First-principles data

Fe2C [I4/mcm]; PBEsol; V/N: 8.4 Å^3/atom
cubic Co2Sn3Pb [Pn-3m, no. 224]; PET-OMat-S (machine-learned potential); V/N: 20.6 Å^3/atom
triclinic C14H12CoN2O10 [P-1, no. 2]; rVV10; largest local spin magnetic moment μ_spin: 2.591 μB
monoclinic C5FeO5 [C2/c, no. 15], under an applied pressure of 1 GPa; r2SCAN+rVV10; V/N: 13.8 Å^3/atom; vs lab value: C5FeO5 (C2/c) at ambient pressure: volume 16.01 Å³/atom (diffraction)
monoclinic Pb3MgTeSSe2 [C2/m, no. 12]; r2SCAN; formation energy per atom: -0.75 eV per atom
Ca4ZnO5 [I4]; PBEsol; effective mass of electrons: 0.41 m_e
Al6Se3S2 [R-3m]; PET-OMat-S (machine-learned potential); formation energy per atom: -0.41 eV per atom
Ta2CrGe3C6 [P3m1], on the lattice of Ta2TiGe3C6; PBEsol+DMFT; maximum dynamically screened moment of a d shell in the paramagnetic state: 2.074 μB; instantaneous d-shell moment (maximum over sites): 2.627 μB
orthorhombic Au2HgGeS4 [Pmn21, no. 31]; r2SCAN; effective mass of electrons: 0.55 m_e
monoclinic KRuO3 [P21/c, no. 14]; r2SCAN (remark: doubtful); mh* (harmonic average over directions): 5.452 m_e
orthorhombic MgLa3S [Pmmm, no. 47]; MS0; V/N: 33.0 Å^3/atom
Ba2SrZr2PbO9 [P-3m1]; mTASK; effective mass of electrons: 0.56 m_e
NbW5Mo [Fmm2], +1.5% biaxial strain in the (001) plane; r2SCAN; longest W–X distance (X = first-shell neighbor): 3.241 Å; out-of-plane strain ε⊥ for the (001) orientation: -1.255 %
tetragonal BeCaTe2 [I-42d, no. 122]; PBEsol (remark: doubtful: it relaxed to a cell whose proportions differ from the given one's by over 8%); effective mass of electrons: 0.68 m_e
CsCrS2 [Immm]; PET-OMat-S (machine-learned potential) (remark: doubtful: it relaxed to a cell whose proportions differ from the given one's by over 8%); K0: 18 GPa
tetragonal XeF4 [I4/m, no. 87], +3% shear, axes [001] and [110]; HSE06+D3; calculated minimum direct band gap: 5.393 eV; total energy per atom referenced to zero strain: 0.357 meV per atom; stress in shear: 0.069 GPa